First-principles data

[DFT (r2SCAN)] Zr-Ta-V compound Zr3Ta5V16 (P-43m), spin polarization neglected: volume = 15.5 A^3/atom
[r²SCAN+rVV10] PdPtCl6 (C2/c), no spin: volume = 22.7 A^3/atom
[r²SCAN+rVV10] ZrIBr (P21/m): volume = 28.8 A^3/atom
[DFT (r2SCAN)] BaCaSiO4 (P3): volume = 14.6 A^3/atom; vs measured: BaCaSiO4 (P63mc): volume 13.17 Å³/atom (diffraction)
[r²SCAN+rVV10] HfOSe (R-3m): volume = 17.7 A^3/atom
[r²SCAN+rVV10] BaPd2Ga (P63/mmc): volume = 23.2 A^3/atom
[DFT (r2SCAN)] FeSnS3 (Cc): volume = 19.9 A^3/atom
[r²SCAN+rVV10] chromium thorium fluoride (CrThF6) (P2/c): volume = 14.6 A^3/atom